DFT results

HSE06@PBE run on orthorhombic PHF2 [#19], -2.25% biaxial strain in the (001) plane, other dimensions held finished: calculated band gap = 4.00 eV
GFN1-xTB (tight binding) run on monoclinic Ga5AlP4As2 [#8] finished: shear modulus (Hill average) = 32.77 GPa, Young's modulus (Hill average) = 84.26 GPa, Poisson's ratio (Hill average) = 0.285, Vickers hardness (empirical estimate) = 4.949 GPa, longitudinal speed of sound in a polycrystal = 5.247 km/s, transverse speed of sound in a polycrystal = 2.875 km/s
DFT-PBE run on theta-Al2O3, +1% uniaxial strain along [001] finished: electron effective mass = 0.37 m_e
DFT-PBE run on tetragonal ordered CuIn0.5Ga0.5S2 [#82], -1.5% biaxial strain in the (001) plane finished: strain normal to the (001) plane = 1.808 %
CHGNet 0.3.0 (machine-learned potential) run on MgZn2O3 [P3m1] finished: elastic constant C44 = 23.95 GPa, Poisson's ratio (Hill average) = 0.377, longitudinal speed of sound in a polycrystal = 5.812 km/s, transverse speed of sound in a polycrystal = 2.587 km/s, elastic Debye temperature = 375.8 K
HSE06@PBE run on Sb2Te3, freestanding sheet finished: ionization potential = 5.16 eV
DFT-PBEsol run on rock salt GeSe finished: volume = 21.5 Å³/atom [measured: GeSe (Pnma): volume 22.91 Å³/atom (diffraction)]
rigid-ion Morse (force field) run on cubic SrTiO3 [#221], +1.5% shear strain between [110] and [001] (remark: without LO-TO splitting) finished: highest zone-center phonon = 698 cm-1 [measured: unstrained SrTiO3 (cubic perovskite, Pm-3m): highest zone-centre phonon 546.1 cm⁻¹ (single crystal, 300 K, FTIR reflectivity)]
PBE+D3(BJ) run on trigonal Te [P3121] finished: volume = 32.1 Å³/atom [measured: volume 33.99 Å³/atom (diffraction)]
DFT (r2SCAN) run on Ge3Si [P-6m2], +3% uniaxial strain along [0001], other dimensions held (remark: without LO-TO splitting) finished: highest zone-center phonon = 391 cm-1
GW (G0W0@PBE) run on rhombohedral WTe2 [#160] finished: calculated band gap = 1.12 eV [measured: WTe2 (1T' monolayer, Pmn21): band gap 0.06 eV (monolayer, film, ARPES)]
GFN1-xTB (tight binding) run on orthorhombic AlB3P4 [#44] (remark: doubtful: it relaxed to a cell whose proportions differ from the given one's by over 8%) finished: volume = 19.2 Å³/atom
DFT (LDA) run on orthorhombic ordered Mg0.6Cd0.4O [#71], +3% biaxial strain in the (001) plane, other dimensions held finished: electron effective mass = 0.22 m_e
PET-MAD-S 1.6 (machine-learned potential) run on orthorhombic W2Re [#69] (remark: without LO-TO splitting) finished: highest zone-center phonon = 178 cm-1
PBE+D3(BJ) run on trigonal ordered In0.75Ga0.25Se [#156], -3% biaxial strain in the (0001) plane finished: strain normal to the (0001) plane = 1.740 %
DFT-PBEsol run on Ga4PN3 [P-43m], +2% biaxial strain in the (111) plane finished: energy relative to the unstrained cell = 10.11 meV/atom, mean in-plane stress, positive in tension = 6.056 GPa